DFT results

When TiAsCl (P3m1) (+1% biaxial strain in the (0001) plane) is calculated with PBE+D3(BJ), the cell parameter a is 3.492 Å, the lattice parameter c is 5.871 Å, the ρ_calc is 4.239 g/cm3, the nearest-neighbor distance averaged over all atoms is 2.507 Å, the distance from chlorine to the closest atom in its first coordination shell is 2.564 Å and the maximum first-shell Cl–neighbour separation r_max is 2.564 Å. When Cu4Co3 (R-3m, #166) (+3% biaxial strain in the (0001) plane) is calculated with PBEsol, the cell parameter a is 2.541 Å, the lattice parameter c is 42.72 Å, the ρ_calc is 8.986 g/cm3, the nearest-neighbor distance averaged over all atoms is 2.503 Å, the distance from cobalt to the closest atom in its first coordination shell is 2.501 Å and the maximum first-shell Co–neighbour separation r_max is 2.541 Å. When TiHfPb2O6 (Pmm2, #25) (-1% biaxial strain in the (100) plane) is calculated with PBEsol, the cell parameter a is 4.043 Å, the cell length b is 7.856 Å, the lattice parameter c is 4.137 Å, the ρ_calc is 9.310 g/cm3, the nearest-neighbor distance averaged over all atoms is 2.039 Å and the distance from lead to the closest atom in its first coordination shell is 2.485 Å. When AlGaIn3Sb5 (Cm, #8) is calculated with PBE, the cell parameter a is 15.16 Å, the cell length b is 4.583 Å, the lattice parameter c is 11.19 Å, the ρ_calc is 5.156 g/cm3, the nearest-neighbor distance averaged over all atoms is 2.747 Å and the conventional unit cell angle β is 119.6 °. When ZnAuMn2 (P4/mmm, #123) is calculated with PBEsol, the cell parameter a is 3.188 Å, the lattice parameter c is 5.675 Å, the ρ_calc is 10.72 g/cm3, the nearest-neighbor distance averaged over all atoms is 2.653 Å, the distance from zinc to the closest atom in its first coordination shell is 2.642 Å and the maximum first-shell Zn–neighbour separation r_max is 3.188 Å. When CuPt-ordered In2PAs (R3m) (-1.5% biaxial strain in the (0001) plane) is calculated with PBE, the cell parameter a is 4.219 Å, the lattice parameter c is 21.18 Å, the ρ_calc is 5.118 g/cm3, the nearest-neighbor distance averaged over all atoms is 2.588 Å, the distance from phosphorus to the closest atom in its first coordination shell is 2.575 Å and the maximum first-shell P–neighbour separation r_max is 2.580 Å. We ran PBEsol on LiAlSn2O6 (R3) (+1.2% biaxial strain in the (0001) plane) and found that its cell parameter a is 5.257 Å, its lattice parameter c is 13.51 Å, its ρ_calc is 5.658 g/cm3, its nearest-neighbor distance averaged over all atoms is 1.979 Å, its distance from lithium to the closest atom in its first coordination shell is 2.054 Å and its maximum first-shell Li–neighbour separation r_max is 2.054 Å. We ran rev-vdW-DF2 on CuGeSb2Te5 (P3m1, #156) (-0.5% uniaxial strain along [1-100]) and found that its cell parameter a is 4.179 Å, its lattice parameter c is 16.69 Å, its ρ_calc is 6.665 g/cm3, its nearest-neighbor distance averaged over all atoms is 2.900 Å, its distance from germanium to the closest atom in its first coordination shell is 2.933 Å and its maximum first-shell Ge–neighbour separation r_max is 2.997 Å. We ran PBE+D3(BJ) on MoW3Se8 (Pmm2, #25) (+3.6% uniaxial strain along [010]) and found that its cell parameter a is 3.274 Å, its cell length b is 13.23 Å, its lattice parameter c is 5.672 Å, its ρ_calc is 8.643 g/cm3, its nearest-neighbor distance averaged over all atoms is 2.534 Å and its distance from tungsten to the closest atom in its first coordination shell is 2.530 Å. When tetragonal ZrO2 (-1.5% biaxial strain in the (001) plane) is calculated with PBEsol, the cell parameter a is 3.533 Å, the lattice parameter c is 5.212 Å, the ρ_calc is 6.290 g/cm3, the nearest-neighbor distance averaged over all atoms is 2.062 Å, the distance from oxygen to the closest atom in its first coordination shell is 2.062 Å and the maximum first-shell O–neighbour separation r_max is 2.062 Å. Measurements on unstrained ZrO2 (P42/nmc) find a = 3.599, c = 5.159 Å (powder X-ray diffraction). Measurements on unstrained ZrO2 (tetragonal, P42/nmc) find a density of 6.1 g/cm³. When AgSeVO5 (Pbcm) (-1.5% biaxial strain in the (100) plane) is calculated with PBEsol, the cell parameter a is 4.072 Å, the cell length b is 20.06 Å, the lattice parameter c is 5.177 Å, the ρ_calc is 4.992 g/cm3, the nearest-neighbor distance averaged over all atoms is 1.773 Å and the distance from vanadium to the closest atom in its first coordination shell is 1.616 Å. When MgSc2O4 (R3m, #160) (at 5 GPa) is calculated with PBEsol, the cell parameter a is 3.357 Å, the lattice parameter c is 25.17 Å, the ρ_calc is 3.613 g/cm3, the nearest-neighbor distance averaged over all atoms is 1.993 Å, the distance from oxygen to the closest atom in its first coordination shell is 1.945 Å and the maximum first-shell O–neighbour separation r_max is 2.192 Å. When Ti2ZrHfO8 (C2/m, #12) is calculated with r2SCAN, the cell parameter a is 11.62 Å, the cell length b is 3.431 Å, the lattice parameter c is 6.329 Å, the ρ_calc is 6.637 g/cm3, the nearest-neighbor distance averaged over all atoms is 2.009 Å and the conventional unit cell angle β is 101.8 °. We ran PBE on Ga6V2Hf3 (Pmmn, #59) and found that its cell parameter a is 5.392 Å, its cell length b is 8.846 Å and its lattice parameter c is 7.779 Å. We ran PBEsol on GeSiO4 (I41md, #109) (-0.5% biaxial strain in the (001) plane) and found that its cell parameter a is 6.065 Å, its lattice parameter c is 5.592 Å, its ρ_calc is 5.318 g/cm3, its nearest-neighbor distance averaged over all atoms is 1.791 Å, its distance from germanium to the closest atom in its first coordination shell is 1.868 Å and its maximum first-shell Ge–neighbour separation r_max is 1.882 Å. When an isolated sheet of IrAsI is calculated with LDA, the cell parameter a is 3.745 Å, the nearest-neighbor distance averaged over all atoms is 2.529 Å, the thickness excluding van der Waals radii is 2.799 Å, the distance from arsenic to the closest atom in its first coordination shell is 2.397 Å and the maximum first-shell As–neighbour separation r_max is 2.397 Å. When InMo6S8 Chevrel phase is calculated with PBEsol, the cell parameter a is 9.207 Å, the lattice parameter c is 10.98 Å, the ρ_calc is 5.852 g/cm3, the nearest-neighbor distance averaged over all atoms is 2.402 Å, the distance from indium to the closest atom in its first coordination shell is 2.580 Å and the maximum first-shell In–neighbour separation r_max is 2.580 Å. When it is measured, a = 9.46, c = 10.68 Å (rhombohedral, hexagonal axes). When monoclinic Fe3Se4 (C2/m, #12) (spins ferromagnetic) is calculated with PBE, the cell parameter a is 12.31 Å, the cell length b is 3.420 Å, the lattice parameter c is 6.092 Å, the ρ_calc is 7.009 g/cm3, the nearest-neighbor distance averaged over all atoms is 2.393 Å and the conventional unit cell angle β is 116.7 °. In the lab, Fe3Se4 (C2/m) shows b = 3.54 Å (diffraction, on the paper's own axes). In the lab, Fe3Se4 (monoclinic, pseudo NiAs type, C2/m) shows a density of 6.52 g/cm³ (powder, 293 K, X-ray density from cell, neutron diffraction). When Al2Ga3P2As3 (R3m, #160) is calculated with PBE, the cell parameter a is 3.994 Å, the lattice parameter c is 48.92 Å, the ρ_calc is 4.054 g/cm3 and the nearest-neighbor distance averaged over all atoms is 2.430 Å. When V2CdMg2O8 (P21/c, #14) is calculated with PBE+U, the cell parameter a is 5.451 Å, the cell length b is 8.840 Å, the lattice parameter c is 9.393 Å and the conventional unit cell angle β is 119.5 °. When TiZrHfTe6 (P3m1, #156) (-0.75% biaxial strain in the (0001) plane) is calculated with PBE+D3(BJ), the cell parameter a is 3.787 Å, the lattice parameter c is 19.54 Å, the ρ_calc is 7.413 g/cm3, the nearest-neighbor distance averaged over all atoms is 2.832 Å, the distance from hafnium to the closest atom in its first coordination shell is 2.855 Å and the maximum first-shell Hf–neighbour separation r_max is 2.856 Å. We ran PBEsol on Ba2ZrTiO6 (P4/mmm) and found that its cell parameter a is 4.094 Å, its lattice parameter c is 8.117 Å, its ρ_calc is 6.223 g/cm3, its nearest-neighbor distance averaged over all atoms is 2.168 Å and its d_min(Ti–any atom) is 1.933 Å. When an isolated sheet of GeSb2Te4 is calculated with PBEsol, the cell parameter a is 4.192 Å, the nearest-neighbor distance averaged over all atoms is 2.951 Å, the thickness excluding van der Waals radii is 10.93 Å, the distance from germanium to the closest atom in its first coordination shell is 2.798 Å and the maximum first-shell Ge–neighbour separation r_max is 2.798 Å. When Ag2Na4SbAs (Amm2, #38) is calculated with PBE, the cell parameter a is 5.750 Å, the cell length b is 9.130 Å, the lattice parameter c is 7.662 Å, the ρ_calc is 4.164 g/cm3 and the nearest-neighbor distance averaged over all atoms is 2.867 Å.